Calculated properties

With r²SCAN+U, we obtain for Fe5Tb3O12 (Ia-3d) (remark: 4f moments left out) a spin magnetic moment μS on the iron atom of 3.98 Bohr magnetons. Experiment gives Fe2SiO4 (Pnma) an ordered moment of 3.83 μB (fayalite, for Fe, 35 K, M2 site, neutron diffraction). Calculations on Fe2SiO4 (Pnma) with r²SCAN+U yield a spin magnetic moment μS on the iron atom of 3.49 Bohr magnetons. Calculations on ε-FeSi with r²SCAN+rVV10 yield a spin magnetic moment μS on the iron atom of 1.48 Bohr magnetons. In the lab, FeCO3 (R-3c) shows an ordered moment of 5 μB (calcite type, for Fe, neutron diffraction). Calculations on siderite (FeCO3) (R-3c) with r²SCAN0 yield a spin magnetic moment μS on the iron atom of 3.53 Bohr magnetons. Experiment gives FeF2 (P42/mnm) an ordered moment of 4 μB (for Fe, 23 K). Calculations on rutile FeF2 (P4_2/mnm) with GGA-PBE yield a spin magnetic moment μS on the iron atom of 3.31 Bohr magnetons. Calculations on Fe2Ca3Si3O12 garnet with rev-vdW-DF2 yield a spin magnetic moment μS on the iron atom of 3.83 Bohr magnetons. Calculations on L21 SnVFe2 with B3LYP yield a spin magnetic moment μS on the iron atom of 2.58 Bohr magnetons and a spin magnetic moment μS on the vanadium atom of 0.00 Bohr magnetons. Measurements on Fe2B (I4/mcm) find an ordered moment of 1.9 μB (tetragonal CuAl2-type, for Fe). With vdW-DF3-opt2, we obtain for tetragonal Fe2B (I4/mcm) a spin magnetic moment μS on the iron atom of 1.77 Bohr magnetons. Measurements on Fe4N (Pm-3m) find an ordered moment of 2.98 μB (γ' antiperovskite, for Fe, corner site Fe I). Calculations on γ′-Fe4N with revPBE yield a spin magnetic moment μS on the iron atom of 3.01 Bohr magnetons. With revPBE, we obtain for magnetoplumbite (Fe12PbO19) a spin magnetic moment μS on the iron atom of 3.62 Bohr magnetons and a spin magnetic moment μS on the oxygen atom of 0.41 Bohr magnetons. Experiment gives Fe2MgO4 (spinel, Fd-3m) an ordered moment of 2.48 μB (for Fe, Fe3+ on octahedral B site, 14 mol% Mg on A sites, neutron diffraction). With vdW-DF-cx, we obtain for inverse spinel Fe2MgO4 (Imma) a spin magnetic moment μS on the iron atom of 3.38 Bohr magnetons. Calculations on PbFeO4B (Pnma) with vdW-DF-cx yield a spin magnetic moment μS on the iron atom of 3.41 Bohr magnetons. Measurements on FeBr2 (P-3m1) find an ordered moment of 4.4 μB (hexagonal, for Fe, neutron diffraction). Calculations on FeBr2 (P-3m1) with HSE06+D3 (remark: D3 may have made this false) yield a spin magnetic moment μS on the iron atom of 3.62 Bohr magnetons. In the lab, FeGe (P6/mmm) shows an ordered moment of 1.7 μB (for Fe, roughly). With rev-vdW-DF2, we obtain for hexagonal FeGe (P6/mmm) a spin magnetic moment μS on the iron atom of 1.46 Bohr magnetons. Calculations on Al2FeO4 (Fd-3m) with PBE0 yield a spin magnetic moment μS on the iron atom of 3.31 Bohr magnetons. With GGA-PBE, we obtain for Fe2BP3O12 (P6_3/m) a spin magnetic moment μS on the iron atom of 3.77 Bohr magnetons. Measurements on FeTe (P4/nmm) find an ordered moment of 2 μB (for Fe, approximate value, slight excess Fe, neutron diffraction). Calculations on PbO-type FeTe with PBE0 yield a spin magnetic moment μS on the iron atom of 3.43 Bohr magnetons. With revPBE, we obtain for FeLa4Sb2Se10 (Pbcm) a spin magnetic moment μS on the iron atom of 3.11 Bohr magnetons. With vdW-DF2, we obtain for gillespite (FeBaSi4O10) a spin magnetic moment μS on the iron atom of 3.33 Bohr magnetons. With LAK, we obtain for β-FeSe (P4/nmm) a spin magnetic moment μS on the iron atom of 3.26 Bohr magnetons. Experiment gives FeBiBa2S5 (Pnma) an ordered moment of 3.78 μB (for Fe, at a low temperature, by neutron diffraction, on a powder). Calculations on FeBiBa2S5 (Pnma) with PBE0 yield a spin magnetic moment μS on the iron atom of 3.68 Bohr magnetons. With PBE+D3, we obtain for FeOCl (Pmmn) (remark: D3 may have made this false) a spin magnetic moment μS on the iron atom of 3.38 Bohr magnetons. In the lab, TiFe2O4 (phase not stated) shows an ordered moment of 4.2 μB (for Fe, 4.2 K). With revPBE, we obtain for TiFe2O4 (Imma) a spin magnetic moment μS on the iron atom of 3.29 Bohr magnetons. In experiments on FeNaO2 (Pna21), the ordered moment is 4.2 μB (β, for Fe, 290 K). With revTPSS, we obtain for FeNaO2 (Pna2_1) a spin magnetic moment μS on the iron atom of 3.33 Bohr magnetons.